According to r²SCAN, ScIn [Pm3̄m, no. 221] has a compression modulus of 72 GPa.

At the r²SCAN+rVV10 level, LiI [P-3m1] shows a volume of 32.0 Å^3/atom. In experiments on LiI (Fm-3m), the volume is 27.00 Å³/atom (diffraction).

At the r²SCAN level, Zr₃Ni₂PdAl₃ [P6̄2m, no. 189] shows a mass per unit volume of 6.46 g/cm3, an energy relative to competing phases of 15 meV per atom, a cohesion energy of 5.29 eV atom⁻¹ and a N(E_F) of 0.42 per eV per atom.

At the r²SCAN0 level, LiBePO₄ [I4̄, no. 82] shows a theoretical electronic band gap of 9.93 eV.

At the r²SCAN level, LuMgRh4Bi2 [R-3m] shows a mass per unit volume of 12.03 g/cm3, a cohesion energy of 4.46 eV atom⁻¹ and a N(E_F) of 0.81 per eV per atom.

At the r²SCAN+rVV10 level, Rb₂CuMnCl₆ [P4/mbm, no. 127] (remark: the magnetic order is undecided) shows a magnetic moment of 0.40 Bohr magnetons per atom.

At the r²SCAN level, BaGa₂H [P3m1, no. 156] shows a volume of 21.6 Å^3/atom.

At the HSE06 level, LiGeBO₄ [I4̄, no. 82] shows a volume of 10.0 Å^3/atom. Experiment gives it a volume of 9.99 Å³/atom (diffraction).

According to r²SCAN, Er2RhPtH [P4/mmm] has a volume of 16.5 Å^3/atom.

According to HSE06, rocksalt LaN has a theoretical electronic band gap of 0.79 eV.

At the r²SCAN+D4 level, CH₃SeCl₃ [C2/m, no. 12] shows a mass per unit volume of 2.04 g/cm3 and an energy relative to competing phases of 122 meV per atom.

At the PBE level, Bi4MnS7 [C2/m] shows an enthalpy of formation of -0.39 eV atom⁻¹.